Calculated properties

compound  symmetry  case  theory  calculated minimum vertical band gap [eV]  observed
NaBaAgGeS4  I-4  on the lattice of NaBaAgSnS4  SCAN+rVV10  2.009  -
C20H16Br2  P-1  at 1.5 GPa  DFT-LDA  3.223  -
C8H10N2O6  P1, No. 1  +2.4% [100] uniaxial strain, lateral dimensions fixed  mBJ  4.195  -
K3AuSn4  Pmmn  at 2 GPa  M06-SX  0.937  -
HgMg3S3Te  R3m, No. 160  -  LAK  0.767  -
YZnPS  R-3m, No. 166  -  PBE0  2.719  -
InGaSSe2  P3m1, No. 156  cell parameters taken from InSbSSe2  HSE12s  1.187  -
tetragonal BaZrS3  -  -  GGA-PBEsol  1.056  BaZrS3 (distorted perovskite, Pnma): band gap = 1.85 eV (ceramic, optical measurement)